Calculated properties

[r²SCAN] Hf3ZrCo2 (space group Pmc21), Ni substituting for Co (next to 5 Hf and 2 Zr), 1 in 8: unit-cell parameter a = 4.398 Å, b lattice parameter = 7.795 Å, lattice parameter c = 6.339 Å, average distance from the impurity site to the 7 nearest atoms = 2.691 Å, relative change in volume per atom = 0.176 %
[HSE06] Na2Ca2C3O9 (space group Amm2), Ge substituting for C (site 1 of 2), 1 in 6: unit-cell parameter a = 4.942 Å, b lattice parameter = 11.36 Å, lattice parameter c = 7.324 Å, average distance from the impurity site to the 3 nearest atoms = 1.672 Å, relative change in volume per atom = 5.189 %
[r²SCAN] IrV7 (space group I4/mmm): unit-cell parameter a = 4.209 Å, lattice parameter c = 11.93 Å
[r²SCAN] Sn4AgSb5 (space group I4/mmm): unit-cell parameter a = 4.295 Å, lattice parameter c = 30.19 Å
[r²SCAN] NiSrSi2 (space group R-3m), Si-site In (In_Si), 1 of 16 replaced: unit-cell parameter a = 3.936 Å, lattice parameter c = 17.30 Å, average distance from the impurity site to the 6 nearest atoms = 2.670 Å, relative change in volume per atom = 2.137 %
[GGA-PBEsol] AlCoPu (space group P-62m), Pu-site W (W_Pu), 1 of 9 replaced (remark: doubtful): unit-cell parameter a = 6.547 Å, lattice parameter c = 3.849 Å, average distance from the impurity site to the 15 nearest atoms = 2.977 Å, relative change in volume per atom = -2.721 %
[r²SCAN] Ga3AgAs2Se2 (space group P-4m2), Ag-site Ca (Ca_Ag), 1 of 4 replaced: unit-cell parameter a = 4.031 Å, lattice parameter c = 12.07 Å, average distance from the impurity site to the 4 nearest atoms = 2.806 Å, relative change in volume per atom = 2.801 %
[GGA-PBEsol] GaFe (space group R-3m), Ga-site Zn (Zn_Ga) (site 3 of 3), 1 of 13 replaced: unit-cell parameter a = 12.23 Å, lattice parameter c = 7.580 Å, average distance from the impurity site to the 13 nearest atoms = 2.714 Å, relative change in volume per atom = -0.178 %
[r²SCAN] SnPb4S4Se (space group Cm): unit-cell parameter a = 14.03 Å, b lattice parameter = 4.226 Å, lattice parameter c = 10.43 Å
[GGA-PBEsol] D03 Fe3Ga (space group Fm-3m), W substituting for Fe (next to 4 Fe and 4 Ga), 1 in 24: unit-cell parameter a = 5.696 Å, average distance from the impurity site to the 8 nearest atoms = 2.542 Å, relative change in volume per atom = 1.585 %
[r²SCAN] Ni2RuMgC (space group P4/mmm): unit-cell parameter a = 3.807 Å, lattice parameter c = 3.975 Å
[r²SCAN] ZnLa3O6 (space group Cmc2_1): unit-cell parameter a = 9.451 Å, b lattice parameter = 11.80 Å, lattice parameter c = 5.682 Å
[r²SCAN+rVV10] Ti3InS6 (space group P-3m1): unit-cell parameter a = 3.403 Å, lattice parameter c = 19.63 Å
[HSE06] B4P3As (space group I-42m): unit-cell parameter a = 4.580 Å, lattice parameter c = 9.157 Å, theoretical density = 3.649 g cm⁻³, mean nearest-neighbor separation = 1.968 Å, As–neighbour distance averaged over the 4 closest atoms = 2.048 Å
[r²SCAN] MoN (space group P63/mmc), Na substituting for Mo (site 1 of 2), 2.78% Na: unit-cell parameter a = 2.850 Å, lattice parameter c = 11.38 Å, average distance from the impurity site to the 6 nearest atoms = 2.263 Å, relative change in volume per atom = 0.186 %
[r²SCAN] Re3As7 (space group Im-3m), Sb substituting for As (next to 1 As and 3 Re), 1 in 28: unit-cell parameter a = 8.826 Å, average distance from the impurity site to the 4 nearest atoms = 2.674 Å, relative change in volume per atom = 0.973 %
[r²SCAN] SnPt2 (space group I4/mmm): unit-cell parameter a = 3.960 Å, lattice parameter c = 7.372 Å, theoretical density = 14.62 g cm⁻³, mean nearest-neighbor separation = 2.705 Å, smallest interatomic separation = 2.705 Å
[GGA-PBEsol] CuCo2Ta (space group Fm-3m), Ta-site Mn (Mn_Ta), 1 of 8 replaced: unit-cell parameter a = 5.747 Å, average distance from the impurity site to the 8 nearest atoms = 2.430 Å, relative change in volume per atom = -1.290 %
[r²SCAN+D3(BJ)] VHf2S4Se2 (space group C2/m): unit-cell parameter a = 18.44 Å, b lattice parameter = 3.610 Å, lattice parameter c = 5.886 Å, theoretical density = 5.884 g cm⁻³, mean nearest-neighbor separation = 2.472 Å, conventional unit-cell parameter β = 90.14 degrees
[r²SCAN] PbTiSr2O6 (space group P2_1/c): unit-cell parameter a = 5.713 Å, b lattice parameter = 5.740 Å, lattice parameter c = 9.884 Å
[r²SCAN] TlOsO3 (space group R-3) (remark: doubtful): unit-cell parameter a = 5.382 Å, lattice parameter c = 20.00 Å, mean nearest-neighbor separation = 2.073 Å, Os–neighbour distance averaged over the 6 closest atoms = 1.960 Å
[HSE06] BeCsBr3 (space group C2/m): unit-cell parameter a = 12.22 Å, b lattice parameter = 9.566 Å, lattice parameter c = 6.085 Å
[r²SCAN+rVV10] tin monotelluride (space group Pnma), Sn-site Pb (Pb_Sn), 1 of 16 replaced: unit-cell parameter a = 12.25 Å, b lattice parameter = 4.423 Å, lattice parameter c = 4.779 Å, average distance from the impurity site to the 3 nearest atoms = 3.069 Å, relative change in volume per atom = 0.325 %
[r²SCAN] ordered W0.25Mo0.75Fe2 (space group P3m1): unit-cell parameter a = 4.798 Å, lattice parameter c = 7.821 Å
[HSE06+D3] GaSF (space group Pnnm), S-site Sb (Sb_S), 1 of 8 replaced: unit-cell parameter a = 5.094 Å, b lattice parameter = 11.70 Å, lattice parameter c = 3.741 Å, average distance from the impurity site to the 3 nearest atoms = 2.564 Å, relative change in volume per atom = 3.731 %
[HSE06] hafnium(IV) silicate (space group I4_1/amd), Si-site C (C_Si), 1 of 6 replaced: unit-cell parameter a = 6.541 Å, lattice parameter c = 5.851 Å, average distance from the impurity site to the 4 nearest atoms = 1.415 Å, relative change in volume per atom = -2.171 %
[r²SCAN] GaIn2ScN4 (space group Cm): unit-cell parameter a = 10.55 Å, b lattice parameter = 3.205 Å, lattice parameter c = 5.542 Å
[GGA-PBEsol] TiNdGe (space group P4/nmm): unit-cell parameter a = 4.058 Å, lattice parameter c = 7.801 Å, theoretical density = 6.846 g cm⁻³, mean nearest-neighbor separation = 2.793 Å, smallest interatomic separation = 2.678 Å; vs experiment: a = 4.114, c = 7.857 Å (powder X-ray diffraction)
[GGA-PBEsol] RbCl2F (space group Cm), F-site O (O_F), 1 of 9 replaced: unit-cell parameter a = 8.363 Å, b lattice parameter = 4.642 Å, lattice parameter c = 6.585 Å, average distance from the dopant atom to the nearest neighboring atom = 1.616 Å, relative change in volume per atom = -0.297 %
[r²SCAN] CoNbSi (space group F-43m), Co-site Fe (Fe_Co), 1 of 16 replaced: unit-cell parameter a = 5.603 Å, average distance from the impurity site to the 8 nearest atoms = 2.425 Å, relative change in volume per atom = 0.205 %
[r²SCAN] Hf2CSi (space group P63/mmc): unit-cell parameter a = 3.275 Å, lattice parameter c = 13.31 Å
[r²SCAN] Cr3MoV4 (space group Pmmm), Cr-site Fe (Fe_Cr) (14-fold site), 1 of 12 replaced: unit-cell parameter a = 2.943 Å, b lattice parameter = 4.171 Å, lattice parameter c = 8.257 Å, average distance from the impurity site to the 14 nearest atoms = 2.706 Å, relative change in volume per atom = -0.396 %